Calculated properties

calcite CaCO3 (R-3c), under 10 GPa pressure | HSE06@PBE | theoretical bandgap energy: 7.34 eV
NaLi3I4 (Pm-3m) | HSE06@PBE | theoretical bandgap energy: 5.10 eV
zinc-blende BeSe (F-43m) | PET-OMAD-S (machine-learned potential) | Poisson's ratio (Voigt–Reuss–Hill average): 0.224 | polycrystalline longitudinal sound velocity: 5.769 km/s | vt (polycrystal): 3.441 km/s | Debye temperature from elastic constants: 442.0 K
rocksalt SrTe (Fm-3m) | PET-OMAD-S (machine-learned potential) | Poisson's ratio (Voigt–Reuss–Hill average): 0.241 | polycrystalline longitudinal sound velocity: 3.469 km/s | vt (polycrystal): 2.028 km/s | Debye temperature from elastic constants: 202.6 K
KTaO3 (Pm-3m), -3% uniaxial strain along [001] | GW (G0W0@PBE) | theoretical bandgap energy: 3.25 eV [experimental value: unstrained KTaO3 (Pm-3m): band gap = 3.6 eV (powder, diffuse reflectance absorption spectroscopy)]
cubic Ti3AlB (Pm-3m) | DFT (PBEsol) | λ: 0.392 | electron mean free path at 300 K: 3.141 nm
MgZnO2 (P-6m2), -2% biaxial strain in the (0001) plane | DFT (PBEsol) | compression modulus: 155 GPa
delta-TiH2, under 1.5 GPa pressure | r2SCAN meta-GGA | density of states N(E) averaged over approximately EF ± 0.2 eV: 0.549 states/eV per atom | mean magnitude of the group velocity on the Fermi surface: 1.981 10⁵ m/s
rocksalt BaSe (Fm-3m), under biaxial strain of +0.5% in the (001) plane | HSE06@PBE | theoretical minimum direct band gap: 2.955 eV [experimental value: unstrained BaSe (NaCl type, Fm-3m): smallest direct gap = 3.66 eV (single crystal, 2 K, direct gap at X point)]
hexagonal NbC (P-6m2) | MS2 | density of states N(E) averaged over approximately EF ± 0.2 eV: 0.808 states/eV per atom | mean magnitude of the group velocity on the Fermi surface: 3.669 10⁵ m/s
trigonal CdZnO2 (P3m1) | DFT (PBEsol) (remark: without LO-TO splitting) | ω_max(Γ): 536 cm-1
A15 V3Ge (Pm-3n) | PBE+SOC | density of states N(E) averaged over approximately EF ± 0.2 eV: 1.488 states/eV per atom
cubic K2Te (Fm-3m) | PET-OMAD-S (machine-learned potential) | volume: 44.2 Å³ per atom [experimental value: volume = 45.15 Å³/atom (diffraction)]
zincblende ZnO, under 3 GPa pressure | mBJ | theoretical bandgap energy: 2.48 eV [experimental value: ZnO (zinc blende, F-43m) at ambient pressure: band gap = 3.27 eV]
hexagonal MoP, under 8 GPa pressure | PET-OMAD-S (machine-learned potential) | volume: 13.6 Å³ per atom [experimental value: MoP (P-6m2) at ambient pressure: volume = 14.35 Å³/atom (diffraction)]
zinc-blende ZnSe (F-43m), +1% biaxial strain in the (111) plane | DFT (PBEsol) (remark: without LO-TO splitting) | ω_max(Γ): 207 cm-1 [experimental value: unstrained ZnSe (zinc blende, F-43m): highest zone-centre phonon = 205 cm⁻¹ (powder, 300 K, Raman scattering)]
tetragonal CaWO4 (I41/a) | GLLB-SC | theoretical bandgap energy: 6.33 eV
perovskite KMgF3 (Pm-3m) | PET-OMAD-S (machine-learned potential) (remark: without LO-TO splitting) | ω_max(Γ): 469 cm-1 [experimental value: highest zone-centre phonon = 457 cm⁻¹ (at room temperature, by far-infrared reflectivity, on a single crystal)]
sphalerite (ZnS) | DFT (PBEsol) | formation enthalpy: -0.82 eV atom⁻¹ [experimental value: formation enthalpy = -206 kJ/mol (298 K, thermochemical tables)]
AgSn (P-3m1) | DFT (PBEsol) | density of states N(E) averaged over approximately EF ± 0.2 eV: 0.435 states/eV per atom | direction-averaged Drude plasma frequency: 9.154 eV | free-carrier plasma energy in the ab plane: 9.280 eV | ωp ∥ c: 8.898 eV | orientation-averaged ρλ product: 7.714 10⁻¹⁶ Ω m² | ρλ perpendicular to the c-axis: 7.480 10⁻¹⁶ Ω m²
orthorhombic WMo (Cmmm) | DFT-LDA | theoretical bandgap energy: 0.00 eV
hieratite (K2SiF6), under 3 GPa pressure | HSE06@PBE | theoretical bandgap energy: 10.40 eV [experimental value: K2SiF6 (Fm-3m) at ambient pressure: optical gap = 9.6 eV (powder, 7.3 K, exciton peak in synchrotron VUV luminescence excitation spectrum)]
tetragonal TiAlN2 (I-42d) | PET-OMAD-S (machine-learned potential) | elastic constant C44: 109.4 GPa | Poisson's ratio (Voigt–Reuss–Hill average): 0.325 | polycrystalline longitudinal sound velocity: 8.844 km/s | vt (polycrystal): 4.506 km/s | Debye temperature from elastic constants: 671.1 K
rutile SnO2 (P42/mnm) | GLLB-SC | conduction-band effective mass: 0.25 mₑ [experimental value: electron mass = 0.3 m_e (density-of-states)]
wurtzite BP, under biaxial strain of +2% in the (0001) plane, other dimensions fixed | HSE06 hybrid DFT | theoretical bandgap energy: 1.98 eV [experimental value: unstrained BP (F-43m): band gap = 2.0 eV (298 K)]
AlB2-type HfB2 (P6/mmm), +3% shear strain between [1-100] and [11-20] | DFT (PBEsol) | density of states N(E) averaged over approximately EF ± 0.2 eV: 0.097 states/eV per atom | direction-averaged Drude plasma frequency: 4.606 eV | orientation-averaged ρλ product: 22.62 10⁻¹⁶ Ω m² | strain energy Es: 7.471 meV atom⁻¹ | τ: 8.282 GPa
hexagonal Ta2WN3 (P-6), in the Ta2NbN3 lattice | DFT (PBEsol) | electrical resistivity at 300 K: 38.9 micro-ohm cm
rhombohedral BaTiO3, +1.5% [0001] uniaxial strain | DFT-LDA (remark: doubtful) | directionally averaged hole effective mass (harmonic mean): 1.141 mₑ
cubic GaP | DFT (PBE) | directionally averaged hole effective mass (harmonic mean): 0.190 mₑ [experimental value: hole mass = 0.6 m_e (weighted average)]
Ti2AlN MAX phase, under biaxial strain of -1% in the (0001) plane | AM05 | density of states N(E) averaged over approximately EF ± 0.2 eV: 0.458 states/eV per atom | strain energy Es: 2.984 meV atom⁻¹ | average in-plane stress (σxx + σyy)/2 (tensile > 0): -3.638 GPa
LuPd2Pb (Fm-3m), on the lattice of LuPd2Sn | LAK | density of states N(E) averaged over approximately EF ± 0.2 eV: 0.434 states/eV per atom | mean magnitude of the group velocity on the Fermi surface: 6.482 10⁵ m/s
hexagonal NiTe (P63/mmc), in the PdTe lattice | DFT-LDA (remark: doubtful) | density of states N(E) averaged over approximately EF ± 0.2 eV: 0.672 states/eV per atom